GFN1-xTB (tight binding) gives Ge5Si2C (P3m1, #156) (biaxial ε∥ = +1%, (0001) plane) a mean atomic volume of 21.2 Å^3/atom.

PET-OMat-S (machine-learned potential) predicts that orthorhombic BaI2 (+2.25% [100] uniaxial strain) has a total energy per atom referenced to zero strain of 1.234 meV/atom and a uniaxial stress (tension positive) of 0.398 GPa.

PBE predicts that SbInNi2O6 (R3, #146) (biaxial ε∥ = +3%, (0001) plane) has a largest on-site spin moment of 1.455 μB. When SbInNi2O6 (R3) is measured, the ordered moment is 1.89 μB (for Ni, at 1.7 K, by neutron diffraction, on a powder).

PBEsol predicts that PtAuNiAl (Pmmm, #47) (pressurized to 9 GPa) (remark: doubtful) has a density of states within about 0.2 eV of the Fermi energy of 0.228 states/eV per atom.

PBEsol gives Mg14AlGa (Amm2, #38) a longest Ga bond length in the first coordination shell of 3.175 Å.

PBE gives CaPdOS (Pmmm, #47) a density of states within about 0.2 eV of the Fermi energy of 0.641 states/eV per atom and an average electron speed at the Fermi level of 2.862 10⁵ m/s.

LDA predicts that GeSi5N8 (Pm, #6) (biaxial ε∥ = -1.5%, (100) plane) has a directionally averaged hole effective mass (harmonic mean) of 1.152 m₀, a total energy per atom referenced to zero strain of 7.424 meV/atom and an average of the two in-plane principal stresses (tension taken as positive) of -7.342 GPa.

PET-OMAD-S (machine-learned potential) gives YCu4Al8 (I4/mmm, #139) ((001) plane strained biaxially by +3%, remaining dimensions unchanged) a total energy per atom referenced to zero strain of 17.79 meV/atom and an average of the two in-plane principal stresses (tension taken as positive) of 5.897 GPa.

r²SCAN+D3(BJ) gives CdMgTe2 (P3m1, #156) a calculated energy band gap of 1.93 eV.

LDA gives EuSe (Fm-3m, #225) an average electron speed at the Fermi level of 1.577 10⁵ m/s and a largest on-site spin moment of 6.726 μB. Measurements on it find an ordered moment of 6.96 μB (NaCl type, for Eu, extrapolated to 0 K).

rigid-ion Morse (force field) gives Sr3SnTiO7 (I4mm) a Hill shear modulus of 67.75 GPa, a modulus of elasticity (Hill average) of 172.9 GPa, an elastic stiffness constant C11 of 225.6 GPa, an elastic stiffness constant C12 of 76.02 GPa, an elastic stiffness constant C13 of 83.28 GPa and an elastic stiffness constant C33 of 220.9 GPa.

PET-MAD-S 1.6 (machine-learned potential) gives TaNbAsP (Imm2, #44) (+3% [100] uniaxial strain) a total energy per atom referenced to zero strain of 10.29 meV/atom and a uniaxial stress (tension positive) of 6.639 GPa.

MACE-MPA-0 (machine-learned potential) gives Ge3N4 (I-43d, #220) a compression modulus of 180 GPa. Experimentally, Ge3N4 (γ, Fd-3m) has a bulk modulus of 296 GPa.

EAM (force field) gives CuCo2Ni (R-3m, #166) an elastic stiffness constant C44 of 57.59 GPa, a Voigt-Reuss-Hill Poisson ratio ν_VRH of 0.315, a longitudinal wave velocity of the polycrystalline aggregate of 5.319 km/s, a shear sound speed (polycrystalline) of 2.765 km/s and an elastic-constant Debye temperature TD of 411.4 K.

SevenNet-0 (machine-learned potential) predicts that Ga2Cd3SnO8 (Cm, #8) has a lowest Γ-point phonon frequency excluding acoustic modes (imaginary reported as negative) of 34.31 cm-1.

MACE-MPA-0 (machine-learned potential) gives IrCoSi4 (R-3m, #166) a lowest Γ-point phonon frequency excluding acoustic modes (imaginary reported as negative) of 82.91 cm-1.

PBEsol predicts that Pd3Ag (I4/mmm, #139) has an elastic stiffness constant C13 of 156.3 GPa, an elastic stiffness constant C33 of 219.5 GPa, an elastic stiffness constant C44 of 79.82 GPa and a Voigt-Reuss-Hill Poisson ratio ν_VRH of 0.371.

PBE gives triphylite (LiFePO4) (remark: not the ground state) a ΔHf of -1.96 eV per atom. In experiments on LiFePO4 (Pnma), the formation enthalpy is -1616 kJ/mol, or -2.393 eV/atom (high-temperature drop calorimetry).

optB88-vdW predicts that MnFeCoSn (F-43m, #216) has a density of states within about 0.2 eV of the Fermi energy of 0.829 states/eV per atom, an average electron speed at the Fermi level of 1.596 10⁵ m/s, a spin polarisation in the vicinity of the Fermi level of 70.41 % and a largest on-site spin moment of 2.849 μB.

PBEsol gives Mn3PtN (R-3m, #166) (pressurized to 8 GPa) a mean atomic volume of 10.4 Å^3/atom. When Mn3PtN (Pm-3m) at ambient pressure is measured, the volume is 12.53 Å³/atom (diffraction).

LAK gives a freestanding sheet of LiO4I an E_vac − E_VBM of 9.00 eV.

PBE gives SnSeTe (P-3m1, #164) (same cell size and shape as MoSeTe) a density of states within about 0.2 eV of the Fermi energy of 0.586 states/eV per atom.

PW91 gives Fe2Co3Pt7Cu2 (P4mm, #99) (remark: doubtful: it includes the strain energy of another functional's geometry) a ΔHf of -0.12 eV per atom.

PBE predicts that cubic K2ReBr6 (remark: not the ground state) has a unit-cell parameter a of 10.65 Å, a mass density of 4.093 g/cc, a mean distance to the closest neighbouring atom of 2.806 Å, a minimum distance from K to its nearest neighbors of 3.767 Å and a longest K bond length in the first coordination shell of 3.767 Å. When K2ReBr6 (Fm-3m) is measured, a = 10.385 Å (K2PtCl6 type) and the density is 4.4 g/cm³ (J1_1 type, X-ray density).